Simulation summary

aluminum nitride (Fm-3m), uniaxial [001] strain of -1.5%
functional: HSE06 hybrid DFT
computed smallest direct gap: 7.406 eV
hole mass (harmonic mean over directions): 0.569 m_e
energy relative to the unstrained cell: 2.340 meV/atom
uniaxial stress, positive in tension: -6.130 GPa
lab value: AlN (F-43m): smallest direct gap 5.93 eV (film, spectroscopic ellipsometry)

FeMnO3 (P21/m)
functional: HSE06 hybrid DFT
largest spin moment on one atom: 3.667 μB

BiCN2F (Cmcm)
functional: MS1
mean electron effective mass: 0.56 m_e

zirconium monosilicide (Cmmm)
functional: r2SCAN meta-GGA
volume: 18.3 Å³/atom
lab value: ZrSi (Cmcm): volume 17.49 Å³/atom (diffraction)

AsSb (P63/mmc)
functional: HSE12s
computed band gap: 0.00 eV
lab value: AsSb (R3m): band gap 0 eV (metallic, no gap)

Hg5Se4Te (P3m1), uniaxial [0001] strain of -1%
functional: r2SCAN meta-GGA
energy relative to the unstrained cell: 0.578 meV/atom
uniaxial stress, positive in tension: -0.574 GPa

β-CuCNS (P63mc)
functional: GLLB-SC
computed band gap: 3.93 eV
lab value: band gap 3.6 eV

Sr4CaZn (P4/mmm), -3.6% isotropic strain within the (001) plane
functional: optPBE-vdW
volume: 41.5 Å³/atom

BaSrZn2 (R3m)
functional: MACE-MPA-0 (machine-learned potential)
shear modulus (Hill average): 8.57 GPa
Young's modulus (Hill average): 21.66 GPa
elastic constant C11: 32.41 GPa
elastic constant C12: 10.09 GPa
elastic constant C13: 9.77 GPa
elastic constant C33: 18.66 GPa

Mn2Fe3Rh2Ni3 (P4/mmm)
functional: DFT (PBEsol)
density of states within about 0.2 eV of the Fermi level: 1.088 states/eV per atom
spin polarisation near the Fermi level: 13.30 %
largest spin moment on one atom: 2.676 μB

lead zirconate (P21/m), uniaxial strain ∥ [010]: +2.4%, transverse dimensions constant
functional: HSE06 hybrid DFT
computed smallest direct gap: 4.244 eV
energy relative to the unstrained cell: 4.306 meV/atom
uniaxial stress, positive in tension: 4.121 GPa

Pb3Sn2HgTe6 (C2/m)
functional: MACE-MPA-0 (machine-learned potential)
shear modulus (Hill average): 14.22 GPa
Young's modulus (Hill average): 37.70 GPa
Poisson's ratio (Hill average): 0.325
longitudinal speed of sound in a polycrystal: 2.697 km/s
transverse speed of sound in a polycrystal: 1.373 km/s
elastic Debye temperature: 142.1 K

YAlO2S (P4mm), -3.6% biaxial strain in the (001) plane
functional: TASK
computed band gap: 4.95 eV

Ti4PdPtNi2Si4 (Pm)
functional: HSE06 hybrid DFT
mean distance from the Ti site to its 10 nearest neighbours: 2.693 Å

Zn2SSe (R3m)
functional: DFT (PBEsol)
computed band gap: 1.42 eV

Ti2Sn (P63/mmc), +2.4% biaxial strain in the (10-10) plane
functional: HSE06 hybrid DFT
volume: 18.5 Å³/atom
lab value: unstrained Ti2Sn (P63/mmc): volume 17.81 Å³/atom (diffraction)